Simulation summary

crystal, space group, system, lab value, theory, volume per atom [Å3/atom]
YRhGaSb3, P4/nmm, -, -, r2SCAN+rVV10, 23.8
TaZn3, Fm-3m, spin polarisation off, -, DFT-r2SCAN, 14.9
K3Na2Sr3Nb4Mo4O24, P4/mmm, -, -, DFT-r2SCAN, 12.5
Be2AlO2N, R3m, -, -, DFT-r2SCAN, 7.5
Hf4Mo5Mn3, P-6m2, -, -, DFT-r2SCAN, 17.2
In3B4, Pmmm, -, -, DFT-r2SCAN, 16.7
VWSi2, Pm, -, -, DFT-PBEsol, 13.5
In2WN4, P21/c, -, -, DFT-r2SCAN, 17.1
Na3Os2Sb5, P1, -, -, DFT-r2SCAN, 25.8
Si3B4, C2/m, -, -, DFT-r2SCAN, 12.6
Mn3P, I4/mmm, -, Mn3P (I-4): volume 12.13 Å³/atom (diffraction), DFT-r2SCAN, 11.9
Re2OsC, P63mc, -, -, DFT-r2SCAN, 12.2
KCu4AsTe, R3m, -, -, HSE06+D3, 18.2
Ba2Ag(PO4)2, C2/m, -, -, DFT-r2SCAN, 16.7
Ge2WO5, P21, -, -, DFT-r2SCAN, 11.8
HfAl4GeSb, Pmm2, -, -, DFT-r2SCAN, 21.4
CsRbZnSn, Ama2, -, -, DFT-r2SCAN, 42.0
kalsilite-type KFeSiO4, -, -, -, r2SCAN+U, 15.4
SrZrO3, R-3c, -, SrZrO3 (Pnma): volume 13.79 Å³/atom (diffraction), DFT-r2SCAN, 13.9
AlGe4, P-1, -, -, DFT-r2SCAN, 22.0
Ca2Y2O5, I4/mmm, -, -, DFT-r2SCAN, 18.1
HfAlC, Pmma, -, -, DFT-PBEsol, 13.5
BaMn2N2, Immm, -, -, DFT-r2SCAN, 16.2
AuSbO, C2/c, -, -, r2SCAN+rVV10, 18.7